With SevenNet-l3i5 (machine-learned potential), we obtain for MnIrCo4 (F-43m) a cell volume per atom of 11.9 Å^3/atom.

As measured, Pt (Fm-3m) has a resistivity of 10.5 μΩ cm (cubic, 293 K). With PBEsol, we obtain for platinum (Fm-3m) a room-temperature resistivity of 7.7 micro-ohm cm.

With WC, we obtain for palladium diantimonide (Pnnm) a formation energy from the elements of -0.31 eV atom⁻¹.

With OFR2, we obtain for SnPtS2Se2 (P-3m1) (+1% biaxial strain in the (0001) plane) a theoretical band-gap energy of 0.25 eV.

Calculations on BaZrAsPO₈ (Cm) with DSH yield a theoretical band-gap energy of 8.25 eV.

In the lab, WS2 (R3m) shows a volume of 17.74 Å³/atom (diffraction). With r²SCAN+D3(BJ), we obtain for tungsten disulphide (R-3m) a cell volume per atom of 17.9 Å^3/atom.

Calculations on Ti₃InGa₂ (P4/mmm) with r2SCAN yield a cell volume per atom of 16.6 Å^3/atom.

With PET-OMat-S (machine-learned potential), we obtain for Cr4Ir3Rh (I4/mmm) a cell volume per atom of 13.1 Å^3/atom.